Computed values

MoZrSeTe3 (P3m1), +2.25% shear strain between [11-20] and [0001] | r²SCAN | average DOS within approximately ±0.4 eV of the Fermi level 0.269 states/eV per atom
BaCa2N4SrZn2 (Amm2) | HSE06 | calculated direct band gap 1.418 eV
GePb2Se4 (P2_1/m), in the Ba2GeSe4 lattice | HSE06 | calculated band-gap energy 1.61 eV; vs lab value: unstrained GePb2Se4 (α, monoclinic): band gap 1.42 eV
AlCoPb (Pnma) | PBEsol | volume per atom 17.3 Å3/atom
Co2Fe2Mn3 (Fmmm), uniaxial strain ε = +0.8% along [001] | r²SCAN | net spin moment 2.88 Bohr magnetons per atom
AsCaCu (P-62m) | r²SCAN | mass density 5.233 g cm⁻³ | mean nearest-neighbor separation 2.733 Å | lattice constant a 6.837 Å | c-axis lattice parameter 4.199 Å | minimum distance from Cu to any other atom 2.654 Å
Ca3MnNiO6 (R-3c), ε_biax = -2.4% in the (11-20) plane | HSE06 (remark: not the ground state) | calculated band-gap energy 4.05 eV
NiPd5 (C2/m) | r²SCAN | net spin moment 0.47 Bohr magnetons per atom
KTiF2Cl2 (P4/mmm) | r²SCAN | lattice constant a 3.919 Å | c-axis lattice parameter 8.237 Å | mass density 2.571 g cm⁻³ | mean nearest-neighbor separation 2.332 Å
Pb2TiSnO6 (Fm-3m) | r²SCAN | directional harmonic mean hole mass ⟨1/m_h*⟩⁻¹ 0.570 m_0
FeHf2Ir3 (Cmmm), uniaxial strain ε = +1.5% along [001] | HSE06 | net spin moment 0.48 Bohr magnetons per atom
hafnium triselenide (P2_1/m), uniaxial strain ε = +2% along [100] | r²SCAN+D3(BJ) | volume per atom 23.8 Å3/atom
Fe2Pd (P-3m1) | EAM (force field) | volume per atom 12.6 Å3/atom
TaZrCo4Mo2 (P-4m2), on the lattice of TaNbCo4Mo2 | PBEsol | average DOS within approximately ±0.2 eV of the Fermi level 0.948 states/eV per atom
GeSe3Tl2 (P-1) | r²SCAN | lattice constant a 6.999 Å | unit cell dimension b 7.070 Å | c-axis lattice parameter 8.818 Å | mass density 6.527 g cm⁻³ | mean nearest-neighbor separation 2.610 Å | d_min(Ge–first shell) 2.317 Å; vs lab value: a = 6.925, b = 6.934, c = 8.771 Å (X-ray diffraction, on the paper's own axes), density 6.81 g/cm³ (triclinic, X-ray density)
Mn2Hg2STe3 (R3m) | r²SCAN (remark: not the ground state) | formation energy per atom -0.40 eV/atom